The (0 1 0) facet of W3Ge2Si4 (C2/m, No. 12) (film thickness 6.9 Å) was studied in PBE, where its vacuum work function equals 4.3 eV.

Within r2SCAN, TiTaCN (R3m, No. 160) is found to have a formation energy per atom of -1.3 eV atom⁻¹.

rutile TiO2 (P42/mnm) was studied in LDA, where its average volume per atom equals 10 Å3/atom. Measurements on it find a volume of 10.39 Å³/atom (300 K, diffraction).

The (0 0 1) facet of rock-salt InN (Fm-3m, No. 225) (film thickness 11.6 Å) was studied in PBEsol, where its surface formation energy equals 0.9 J/m^2.